DFT results

Q: What does r2SCAN give for Mg3Pd2AuGa3 (P-62m)?
A: The lattice constant a is 7.353 Å, the lattice constant c is 3.231 Å, the density is 7.595 g/cm³ and the mean distance to the nearest neighbour is 2.683 Å.

Task: estimate the r2SCAN result for Cd3MgSeTe3 (#25) (-2% [010] uniaxial strain).
Answer: lattice constant a 4.459 Å, lattice constant b 4.557 Å, lattice constant c 12.91 Å, density 5.212 g/cm³, mean distance to the nearest neighbour 2.745 Å and shortest distance from Cd to its first shell of neighbours 2.701 Å

Task: estimate the r2SCAN result for Cu3PSSe3 (#8).
Answer: lattice constant a 7.630 Å, lattice constant b 7.693 Å, lattice constant c 6.527 Å, density 5.205 g/cm³, mean distance to the nearest neighbour 2.234 Å and β of the conventional cell 125.2 °

Q: What does r2SCAN give for alpha-titanium (#194)?
A: The lattice constant a is 2.938 Å, the lattice constant c is 4.644 Å, the density is 4.581 g/cm³ and the mean distance to the nearest neighbour is 2.875 Å.
Experiment gives it a = 2.95, c = 4.68 Å (hcp, 298 K) and a density of 4.5 g/cm³ (298 K).

Q: What does PBEsol give for LaRhF6 (R-3) (remark: doubtful)?
A: The lattice constant a is 5.716 Å, the lattice constant c is 14.83 Å and the density is 4.222 g/cm³.

Q: What does r2SCAN give for AgCuPS4 (I-4) (-4.5% biaxial strain in the (001) plane)?
A: The lattice constant a is 5.663 Å, the lattice constant c is 9.252 Å, the density is 3.702 g/cm³, the mean distance to the nearest neighbour is 2.144 Å, the shortest distance from Ag to its first shell of neighbours is 2.499 Å and the longest distance from Ag to its first shell of neighbours is 2.499 Å.

Q: What does r2SCAN give for In3Pd2 (#164) (+2.4% [0001] uniaxial strain) (remark: doubtful: the k-mesh, or the interpolation on it, may be too coarse)?
A: The lattice constant a is 4.515 Å, the lattice constant c is 5.708 Å and the shortest distance from In to its first shell of neighbours is 2.748 Å.
As measured, unstrained In3Pd2 (P-3m1) has a = 4.537, c = 5.508 Å.

Q: What does r2SCAN give for SnCuNi2 (#139) (biaxially strained by -2% in the (001) plane)?
A: The lattice constant a is 3.780 Å, the lattice constant c is 7.159 Å, the density is 9.727 g/cm³, the mean distance to the nearest neighbour is 2.603 Å, the shortest distance from Cu to its first shell of neighbours is 2.603 Å and the longest distance from Cu to its first shell of neighbours is 2.673 Å.

Task: estimate the r2SCAN result for ZnCuLaMg (#44).
Answer: lattice constant a 4.918 Å, lattice constant b 4.925 Å, lattice constant c 6.967 Å, density 5.749 g/cm³, mean distance to the nearest neighbour 3.013 Å and mean distance from Cu to its 8 nearest neighbours 3.015 Å

Q: What does r2SCAN give for Y2CuAgSn (Amm2) (at 2 GPa)?
A: The lattice constant a is 3.569 Å, the lattice constant b is 4.395 Å, the lattice constant c is 13.98 Å, the density is 7.088 g/cm³, the mean distance to the nearest neighbour is 2.788 Å and the shortest distance from Ag to its first shell of neighbours is 2.601 Å.

Task: estimate the r²SCAN+D3(BJ) result for PtTaS3Se (#6).
Answer: lattice constant a 5.728 Å, lattice constant b 3.477 Å, lattice constant c 5.914 Å, density 7.772 g/cm³, mean distance to the nearest neighbour 2.421 Å and mean distance from Ta to its 8 nearest neighbours 2.638 Å

Q: What does r2SCAN give for Ag3LiI4 (#121)?
A: The lattice constant a is 6.535 Å, the lattice constant c is 13.06 Å, the density is 4.992 g/cm³, the mean distance to the nearest neighbour is 2.800 Å and the mean distance from Ag to its 4 nearest neighbours is 2.849 Å.

Task: estimate the r2SCAN result for GaPtTi (#194).
Answer: lattice constant a 4.374 Å, lattice constant c 5.506 Å, density 11.38 g/cm³ and mean distance to the nearest neighbour 2.601 Å

Q: What does r2SCAN give for AlScN2 (#160)?
A: The lattice constant a is 3.252 Å, the lattice constant c is 32.47 Å, the density is 3.348 g/cm³ and the mean distance to the nearest neighbour is 1.958 Å.

Q: What does r2SCAN give for perovskite bismuth indate (#33) (biaxially strained by +1.2% in the (001) plane)?
A: The lattice constant a is 6.036 Å, the lattice constant b is 5.692 Å, the lattice constant c is 8.304 Å, the density is 8.656 g/cm³, the mean distance to the nearest neighbour is 2.164 Å and the shortest distance from In to its first shell of neighbours is 2.135 Å.
Experimentally, BiInO3 (Pna21) has a = 5.955, b = 5.602, c = 8.386 Å (diffraction, on the paper's own axes).

Q: What does r2SCAN give for Sr4SbPBr2 (I-4m2) (at 4 GPa)?
A: The lattice constant a is 6.215 Å, the lattice constant c is 12.71 Å, the density is 4.485 g/cm³, the mean distance to the nearest neighbour is 3.036 Å, the shortest distance from Br to its first shell of neighbours is 3.108 Å and the longest distance from Br to its first shell of neighbours is 3.217 Å.